Within PBEsol+D3(BJ), B1 aluminum nitride (-2% biaxial strain parallel to (001)) is found to have a calculated smallest direct gap of 6.048 eV. Experimentally, AlN (F-43m) has a smallest direct gap of 5.93 eV (film, spectroscopic ellipsometry).
monoclinic Ge2CO6 (space group C2, #5) (+3% shear, axes [010] and [100]) was studied in DFT-r2SCAN, where its hole mass (harmonic mean over directions) equals 3.570 m_e.
trigonal InAl2As2P (space group P3m1, #156) was studied in GFN1-xTB (tight binding), where its volume equals 23 Å³ per atom.
Within DFT-PBEsol, trigonal Mg3Zn5S7Se (space group P3m1, #156) is found to have a volume of 21 Å³ per atom.